DFT results

Q: What does PBEsol give for the (101̄0) face of C2 Nb1 Sc1 (space group R3̄m, no. 166) (film thickness 3.7 Å)?
A: The mean distance to the nearest neighbour is 2.109 Å, the distance between the film's outermost nuclei is 2.463 Å and the shortest distance between two atoms is 2.044 Å.

Q: What does PBEsol give for Al1 La2 O12 Sc3 Y2 (space group P4̄, no. 81)?
A: The formation energy is -3.50 eV/atom.

Q: What does PET-OMAD-S (machine-learned potential) give for the neutral titanium vacancy (site 1 of 3) in C2 Nb1 Si2 Ti3 (space group Pmm2, no. 25) (32-atom supercell, referenced to the pure elements)?
A: The formation energy is 3.50 eV.

Q: What does PBEsol give for the neutral antimony vacancy (site 2 of 2) in Ge₂Sb₂Te₅ (GST) (space group Cm, no. 8) (36-atom supercell, referenced to the pure elements) (remark: doubtful: it includes the strain energy of another functional's geometry)?
A: The formation energy is 1.58 eV.

Q: What does HSE06 give for a sheet of W2S3Se (space group Cm) (1 layer) (remark: doubtful)?
A: The ionization potential is 5.71 eV.

Task: estimate the PET-OMAD-S (machine-learned potential) result for the neutral sulfur vacancy (next to 4 Zn) in Cd1 S2 Zn1 (space group R3m, no. 160) (32-atom supercell, referenced to the pure elements).
Answer: formation energy 3.63 eV

Task: estimate the optB88-vdW result for Al1 In2 N6 Sc3 (space group C2/m, no. 12).
Answer: electron effective mass 0.56 m_e

Task: estimate the PBE result for the (0001) face of hexagonal tantalum disilicide (film thickness 6.6 Å).
Answer: mean distance to the nearest neighbour 2.607 Å, distance between the film's outermost nuclei 4.548 Å and shortest distance between two atoms 2.557 Å

Q: What does PBEsol give for rock-salt zirconium nitride?
A: The volume is 11.8 Å³/atom.
Experiment gives it a volume of 11.99 Å³/atom (diffraction).

Q: What does PET-OMAD-S (machine-learned potential) give for Bi7 Sb1 (space group R3̄m, no. 166) (widely separated impurity pair) (remark: doubtful: the cell, or its vacuum, may be too small for this result)?
A: The interaction energy of the pair (negative for attraction) is -0.005 eV.

Task: estimate the PBE+D3 result for the (110) surface of rock-salt BaSe (space group Fm-3m) (4.7 Å film).
Answer: calculated smallest direct gap 2.469 eV
When bulk BaSe (NaCl type, Fm-3m) is measured, the smallest direct gap is 3.66 eV (single crystal, 2 K, direct gap at X point).

Task: estimate the HSE06@PBE result for the neutral lanthanum self-interstitial in tetragonal lanthanum oxyfluoride (supercell size: 24 atoms).
Answer: calculated widest gap near the Fermi level 4.229 eV, calculated gap between filled and empty levels 0.976 eV, net spin moment of the cell 1 μB and largest spin moment on one atom 0.272 μB

Task: estimate the PBE result for WC-type molybdenum phosphide.
Answer: volume 14.5 Å³/atom
Experimentally, it has a volume of 14.35 Å³/atom (diffraction).

Task: estimate the LDA result for the neutral tellurium vacancy (next to 6 Ge) in Ge2 Sb1 Te5 Y1 (space group P3m1, no. 156) (36-atom supercell, referenced to the pure elements) (remark: doubtful: it includes the strain energy of another functional's geometry).
Answer: formation energy 2.86 eV

Task: estimate the PBEsol result for a neutral Al interstitial in InGaAlP3 (space group Imm2) (30-atom cell, from the pure elements) (remark: doubtful: it includes the strain energy of another functional's geometry).
Answer: formation energy 3.00 eV

Task: estimate the PBE result for Ge1 Si1 Ta1 Ti1 (space group Pmmn, no. 59).
Answer: density of states within about 0.2 eV of the Fermi level 0.468 states/eV per atom

Task: estimate the PBEsol result for a 2D slab of Pt4 S1 Se7 (space group Pm, no. 6) (layer count 2) (remark: doubtful).
Answer: ionization potential 4.77 eV

Task: estimate the PBEsol result for the (010) face of beta-gold monoselenide (film thickness 5.6 Å).
Answer: density of states within about 0.2 eV of the Fermi level 0.442 states/eV per atom

Task: estimate the PET-MAD-S 1.6+D3(BJ) (machine-learned potential) result for Br1 Cs2 I5 Ti1 (space group I4mm, no. 107).
Answer: formation energy -1.64 eV/atom

Task: estimate the PBEsol result for the (110) surface of NiMg (space group Pm-3m) (6.4 Å film).
Answer: work function 4.18 eV

Q: What does MACE-MPA-0 (machine-learned potential) give for Al2 As1 In2 P3 (space group Cmm2, no. 35)?
A: The volume is 24.1 Å³/atom.

Q: What does PBEsol give for Br2 Cl2 Li1 Na3 (space group Cmm2, no. 35)?
A: The electron effective mass is 0.54 m_e.

Q: What does PBE give for the (100) surface of ZrTi5N6 (space group C2/m) (6.5 Å film)?
A: The surface energy is 1.45 J/m2.

Task: estimate the PBE result for the neutral titanium vacancy in TiN (titanium nitride) (supercell size: 32 atoms).
Answer: density of states within about 0.4 eV of the Fermi level 0.417 states/eV per atom

Task: estimate the r²SCAN result for the (110) surface of Co2FeSi (space group Fm-3m) (3.9 Å film) (remark: doubtful: it includes the strain energy of another functional's geometry).
Answer: surface energy 2.32 J/m2

Q: What does PBEsol give for Hf1 O12 Pb4 Sn2 Zr1 (space group Amm2, no. 38)?
A: The mean distance from Hf to its 6 nearest neighbours is 2.073 Å.

Q: What does HSE06@PBE give for a neutral O interstitial in stishovite (SiO2) (space group P42/mnm) (under -3.6% of biaxial strain in the (001) plane, 24-atom cell)?
A: The calculated widest gap near the Fermi level is 7.816 eV and the calculated gap between filled and empty levels is 7.816 eV.
As measured, undoped SiO2 (P42/mnm) has an optical gap of 8.75 eV (single crystal, 290 K, optical absorption threshold).

Q: What does PBE+D4 give for Al1 Ga1 In3 Sb5 (space group Cm, no. 8)?
A: The energy of mixing from GaAl4Sb5 and GaIn4Sb5 in the Imm2 structure is 2.461 meV/atom.

Q: What does WC give for the (112̄0) face of CuPt-ordered InGaSb₂ (film thickness 9.1 Å) (remark: doubtful: it includes the strain energy of another functional's geometry)?
A: The surface energy is 0.45 J/m2.

Q: What does rVV10 give for Ge2SSe (space group P21/m)?
A: The formation energy is -0.34 eV/atom.

Task: estimate the PBE result for the (010) face of Ge4 Sn1 Te5 (space group Cm, no. 8) (film thickness 8.4 Å) (remark: doubtful: it includes the strain energy of another functional's geometry).
Answer: surface energy 0.18 J/m2

Q: What does PBEsol give for the (112̄0) face of Al2 C1 Te1 (space group R3m, no. 160) (film thickness 3.6 Å)?
A: The surface energy is 0.56 J/m2.